| formula | space group | system | theory | calculated energy band gap [eV] | observed |
|---|---|---|---|---|---|
| ferroelectric lithium metatantalate | R3c | +1.2% biaxial strain in the (0001) plane | PBEsol0 | 6.01 | unstrained LiTaO3 (near-stoichiometric ferroelectric LiTaO3, R3c): optical gap = 4.7 eV (UV-visible-NIR absorption) |